compound, symmetry, case, functional, remark, result, measured
Ag₄Cu₃, "I4/mmm, #139", -, DFT-HSE06, -, density of states within about 0.2 eV of the Fermi level 0.241 states/eV per atom, -
MgBrI, "P6₃mc, #186", at 4 GPa, DFT (LDA), -, volume 25.6 Å³/atom, -
LiZrCoPb, P4222, -, DFT-PBEsol, -, density of states within about 0.4 eV of the Fermi level 0.525 states/eV per atom; spin polarisation near the Fermi level -23.56 %; largest spin moment on one atom 0.770 μB; energy relative to the F-43m order 169.0 meV/atom, -
In₃Ag₂Co₂Sb₃, "P3m1, #156", at 2 GPa, r²SCAN+SOC, -, volume 20.7 Å³/atom, -
Mn₂Fe₃Pt₂Pd, "Pmm2, #25", -, DFT-HSE06, not the ground state, density of states within about 0.2 eV of the Fermi level 0.299 states/eV per atom; spin polarisation near the Fermi level -26.17 %; largest spin moment on one atom 4.307 μB, -
Gd₂C, "R3̄m, #166", "-3% [0001] uniaxial strain, lateral dimensions fixed", DFT-HSE06, -, magnetic moment 5.16 μB/atom, "unstrained Gd2C (anti-CdCl2-type layered rhombohedral, R-3m): saturation moment per atom = 5.2 μB (single crystal, 2 K, vibrating sample magnetometry)"
BaAu2VSe4, I222, spins ferromagnetic, DFT (LDA), -, magnetic moment 0.13 μB/atom, -
Zn₂Si₂P₃Bi, "C2, #5", -, PET-OMat-S (machine-learned potential), -, bulk modulus 67 GPa, -
InAl₃N₂P₂, "P3m1, #156", -, DFT (LDA), doubtful: it includes the strain energy of another functional's geometry, formation energy -0.53 eV/atom, -
KScO₂, "P6₃/mmc, #194", at 10 GPa, PET-OMat-S (machine-learned potential), -, shear modulus (Hill average) 75.46 GPa; Young's modulus (Hill average) 191.6 GPa; elastic constant C11 264.8 GPa; elastic constant C12 92.66 GPa; elastic constant C13 72.86 GPa; elastic constant C33 244.2 GPa, -
Sb₂Te₃, "R3̄m, #166", fixed Pt₂Te₃ cell, r²SCAN-L, doubtful, density of states within about 0.2 eV of the Fermi level 0.380 states/eV per atom, -
LuAgMo₂O₈, "P3̄m1, #164", -, DD-r²SCANH, -, calculated band gap 6.52 eV, "LuAgMo2O8 (scheelite-type, I41/a): band gap = 3.08 eV"
AlNi₂Cu₅, "C2/m, #12", -, MACE-MPA-0 (machine-learned potential), -, formation energy -0.14 eV/atom, -
Ti6ZnGa, Pm-3, +4.5% biaxial strain in the (001) plane, PET-OMat-S (machine-learned potential), -, "energy relative to the unstrained cell 45.99 meV/atom; mean in-plane stress, positive in tension 8.796 GPa", -
1T-WSe2, P-3m1, -, RPA@r²SCAN, -, formation energy -0.34 eV/atom, "WSe2 (P63/mmc): formation enthalpy = -190.2 kJ/mol, or -0.6571 eV/atom (298.15 K, third-law evaluation of vapour pressures at 1173-1423 K, uncertainty 10 kJ/mol, Knudsen effusion)"
ZrSnPt2Se8, P1, +1% biaxial strain in the (001) plane, rev-vdW-DF2, -, "energy relative to the unstrained cell 1.041 meV/atom; mean in-plane stress, positive in tension 0.796 GPa", -